First-principles data

r2SCAN predicts that Sr2ScCrAsO3 (P4/nmm) has a theoretical band gap of 0.00 eV.
r2SCAN+U predicts that Na3CrO4 (Pmn2_1) has a calculated density of 2.63 g/cm³ and a ΔE vs. competing phases of -15 meV per atom.
r2SCAN+DMFT at 600 K with a fixed double counting, paramagnetic predicts that NaSc5Ti2VN9 (P3m1) (double counting: fixed, bands: r2scan, kelvin: 600) has a DMFT-calculated electronic gap of the paramagnet of 0.0 eV, a max. long-lived local moment mz (DMFT, PM phase) of 0.59 Bohr magnetons and a maximum instantaneous local moment along a single axis (DMFT) of 1.84 Bohr magnetons.
r2SCAN predicts that NiS (P6_3/mmc) has a theoretical band gap of 0.56 eV. As measured, NiS (hexagonal NiAs-type, low-temperature phase, P63/mmc) has a band gap of 0.15 eV (single crystal, optical reflectivity).